{"formula": "LiCaHSiO4", "sg": "P21", "xc": "r²SCAN", "remark": "doubtful: it includes the strain energy of another functional's geometry", "energy of formation [eV/atom]": -2.7}
{"formula": "tetragonal PtSrGe3", "sg": "I4mm, tetragonal", "xc": "GGA-PBEsol", "volume [Å³/atom]": 20}
{"formula": "monoclinic SnGeBi4S8", "sg": "C2/m, monoclinic", "case": "two-dimensional structure, thickness 1 layer", "xc": "HSE", "electron affinity [eV]": 5.2}
{"formula": "Nb", "sg": "Im-3m", "experiment": "a = 3.3 Å (293 K, X-ray diffraction), density 8.57 g/cm³ (cubic, 298 K)", "xc": "GGA-PBE", "lattice constant a [Å]": 3.308, "density [g/cm³]": 8.525, "mean distance to the nearest neighbour [Å]": 2.865, "shortest distance between two atoms [Å]": 2.865}
{"formula": "trigonal Sn3SiGe4", "sg": "P3m1, trigonal", "xc": "SCAN", "remark": "doubtful: it includes the strain energy of another functional's geometry", "energy of formation [eV/atom]": 0.1}
{"formula": "ZnAl2O4 spinel", "sg": "Fd-3m", "case": "neutral H interstitial, 28-atom cell", "xc": "GGA-PBE", "net spin moment of the cell [μB]": 1, "largest spin moment on one atom [μB]": 0.287}
{"formula": "fluorite-type cobalt disilicide", "sg": "Fm-3m, cubic", "case": "Bi_Si center, 1 of 16 replaced", "xc": "revPBE", "remark": "doubtful: it includes the strain energy of another functional's geometry", "substitution energy [eV]": 3.2}
{"formula": "cubic Nb3Sn (niobium stannide)", "sg": "Pm-3m, cubic", "case": "(111) surface plane, 7.2 Å thick", "xc": "GGA-PBEsol", "remark": "doubtful: the k-mesh, or the interpolation on it, may be too coarse", "density of states within about 0.2 eV of the Fermi level [states/eV per atom]": 1.300}
{"formula": "tetragonal GeSiO4", "sg": "I41md, tetragonal", "case": "(110) surface plane, 4.3 Å thick", "xc": "GGA-PBEsol", "electron affinity [eV]": 5.5}
{"formula": "CaMgF4", "sg": "P4/mmm", "xc": "revPBE", "remark": "doubtful: the cell and its end members may not have kept one structure", "energy of mixing from CaF2 and MgF2 in the Fm-3m structure [meV/atom]": 39.41}
{"formula": "tetragonal Ga2InN3", "sg": "I-4m2, tetragonal", "case": "neutral V_Ga center, 30-site supercell, all Δμ = 0 relative to the elemental phases", "xc": "GGA-PBEsol", "defect formation energy [eV]": 7.4}
{"formula": "hexagonal CuNb", "sg": "P63/mmc, hexagonal", "case": "(11-20) surface plane, 6.0 Å thick", "xc": "GGA-PBE", "density of states within about 0.2 eV of the Fermi level [states/eV per atom]": 1.045}
{"formula": "TiSnS4", "sg": "Cm", "case": "sheet, 1 layer", "xc": "PBE+D3(BJ)", "electron affinity [eV]": 6.3}
{"formula": "monoclinic MoSeTe", "sg": "Pm, monoclinic", "xc": "HSE", "computed band gap [eV]": 1.2}
{"formula": "orthorhombic Al3Ag", "sg": "Cmmm, orthorhombic", "case": "Pd_Ag center, 1 of 8 replaced", "xc": "DFT-LDA", "density of states within about 0.4 eV of the Fermi level [states/eV per atom]": 0.365}
{"formula": "trigonal CuAgBr2", "sg": "P3m1, trigonal", "case": "(11-20) surface plane, 6.3 Å thick", "xc": "PET-OMat-S (machine-learned potential)", "surface energy [J/m2]": 0.0}
{"formula": "monoclinic GaInSeTe", "sg": "Cm, monoclinic", "case": "two-dimensional structure, layer count 2", "xc": "optB88-vdW", "hole mass (harmonic mean over directions) [m_e]": 1.685}
{"formula": "trigonal InSc2N3", "sg": "P-3m1, trigonal", "case": "neutral Sc_In center, supercell of 36 atoms", "xc": "HSE", "computed widest gap near the Fermi level [eV]": 1.618, "computed gap between filled and empty levels [eV]": 1.618}
{"formula": "beta-zinc diphosphide", "case": "(001) surface plane, 11.2 Å thick", "experiment": "bulk ZnP2 (beta, monoclinic, P21/c): band gap 1.6 eV (exciton optical spectroscopy)", "xc": "HSE06@PBE", "computed smallest direct gap [eV]": 0.858}
{"formula": "tetragonal VNbLu2O8", "sg": "I-4, tetragonal", "case": "Ti_Lu center (site 2 of 2), 1 of 4 replaced", "xc": "GGA-PBEsol", "lattice constant a [Å]": 4.954, "lattice constant c [Å]": 10.78, "mean distance from the doped site to its 8 nearest neighbours [Å]": 2.179, "change in volume per atom [%]": -4.085}
{"formula": "monoclinic SnGe3SSe3", "sg": "Pm, monoclinic", "case": "Ga_Ge center (next to 1 S and 2 Se), 1 of 12 replaced", "xc": "rev-vdW-DF2", "net spin moment of the cell [μB]": 0.997, "largest spin moment on one atom [μB]": 0.233}
{"formula": "CoNi4", "sg": "C2/m", "case": "(001) surface, 15.7 Å film", "xc": "GGA-PBEsol", "computed band gap [eV]": 0.0}
{"formula": "orthorhombic NbTiSi4", "sg": "F222, orthorhombic", "case": "(110) surface plane, 8.3 Å thick", "xc": "GGA-PBEsol", "surface energy [J/m2]": 2.6}
{"formula": "CuPt-ordered AlInP2", "xc": "GFN1-xTB (tight binding)", "volume [Å³/atom]": 24}